Q: What does DFT (r2SCAN) give for tetragonal GdScAl2 intermetallic (P4/mmm)?
A: The bulk modulus B0 is 70 GPa.

Task: estimate the DFT (r2SCAN) result for tetragonal barium chromium arsenide BaCr2As2 (I4/mmm).
Answer: bulk modulus B0 55 GPa

Q: What does DFT (r2SCAN) give for hexagonal Zr6FeSn2 intermetallic (P-62m) (spin-restricted)?
A: The bulk modulus B0 is 114 GPa.

Task: estimate the DFT (r2SCAN) result for trigonal lithium scandium niobium carbide Li3Sc2Nb2C3 (P-3m1).
Answer: bulk modulus B0 53 GPa

Q: What does DFT (r2SCAN) give for tetragonal cadmium protactinium oxide CdPa2O6 (I41/amd)?
A: The bulk modulus B0 is 112 GPa.

Measurements on LaAlO3 (R-3c) find a bulk modulus of 195.8 GPa (average of Carpenter et al.'s measured elastic constants).
Task: estimate the DFT-PBE result for rhombohedral lanthanum aluminium oxide (R-3c).
Answer: bulk modulus B0 180 GPa

Q: What does DFT (r2SCAN) give for trigonal barium palladium hydride BaPd5H6 (P3m1)?
A: The bulk modulus B0 is 97 GPa.

Task: estimate the DFT (r2SCAN) result for orthorhombic WIrPt2 intermetallic (Pmmn).
Answer: bulk modulus B0 323 GPa

Task: estimate the DFT-PBE result for orthorhombic iridium germanide IrGe (Pnma).
Answer: bulk modulus B0 168 GPa

Task: estimate the r²SCAN+rVV10 result for KNb(AsO4)2 (C2/m).
Answer: bulk modulus B0 35 GPa

Task: estimate the DFT-PBE result for tetragonal W2N3 (ditungsten trinitride) (I4/mmm).
Answer: bulk modulus B0 292 GPa

Task: estimate the DFT (r2SCAN) result for LiHf2PTe2 (P-3m1).
Answer: bulk modulus B0 62 GPa

Q: What does r²SCAN+rVV10 give for monoclinic Ca2AuBi intermetallic (P21/m)?
A: The bulk modulus B0 is 46 GPa.

Q: What does DFT-PBE give for cubic rubidium sodium rhodium fluoride Rb2NaRhF6 (Fm-3m)?
A: The bulk modulus B0 is 39 GPa.

Q: What does DFT (r2SCAN) give for tetragonal LuAu2 intermetallic (I4/mmm)?
A: The bulk modulus B0 is 121 GPa.

Task: estimate the DFT (r2SCAN) result for orthorhombic nickel zinc boride NiZnB (Cmcm).
Answer: bulk modulus B0 165 GPa

Q: What does r²SCAN+rVV10 give for orthorhombic calcium copper oxide CaCu3O4 (Cmmm)?
A: The bulk modulus B0 is 117 GPa.

Task: estimate the r²SCAN+rVV10 result for Hg2GeF6 (P-1).
Answer: bulk modulus B0 32 GPa

Task: estimate the DFT (r2SCAN) result for Ti3ZnC2 MAX phase.
Answer: bulk modulus B0 155 GPa

Q: What does DFT (r2SCAN) give for monoclinic Ta5NbCN2 (Cm)?
A: The bulk modulus B0 is 290 GPa.

Task: estimate the DFT (r2SCAN) result for LaZn2Sb2 (P-3m1) (no spin).
Answer: bulk modulus B0 58 GPa

Task: estimate the DFT-PBE result for orthorhombic BeB4 (beryllium tetraboride) (Pnnm).
Answer: bulk modulus B0 211 GPa

Q: What does DFT (r2SCAN) give for tetragonal BaPtPb3 intermetallic (I4mm)?
A: The bulk modulus B0 is 55 GPa.

Q: What does r²SCAN+rVV10 give for monoclinic Rb4PdC16Cl6 (Pm)?
A: The bulk modulus B0 is 59 GPa.

Task: estimate the DFT (r2SCAN) result for cubic RhAsS (P213).
Answer: bulk modulus B0 155 GPa

Q: What does DFT (r2SCAN) give for LaCu2 (P6/mmm)?
A: The bulk modulus B0 is 72 GPa.

Task: estimate the DFT (r2SCAN) result for NaCu4As2 (R-3m).
Answer: bulk modulus B0 62 GPa

Q: What does DFT (r2SCAN) give for orthorhombic copper tantalum sulfide CuTaS2 (Pnma)?
A: The bulk modulus B0 is 110 GPa.

In experiments on CsCl (cubic, Pm-3m), the bulk modulus is 18 GPa (polycrystal, 293 K).
Q: What does DFT (r2SCAN) give for rocksalt caesium chloride?
A: The bulk modulus B0 is 14 GPa.

Q: What does DFT (r2SCAN) give for hexagonal Gd3CoGa5 intermetallic (P-62m)?
A: The bulk modulus B0 is 80 GPa.

Task: estimate the DFT (r2SCAN) result for orthorhombic copper iridium sulfide CuIrS3 (Pmma).
Answer: bulk modulus B0 119 GPa

Task: estimate the DFT (r2SCAN) result for LuCoB4 (Cmmm).
Answer: bulk modulus B0 227 GPa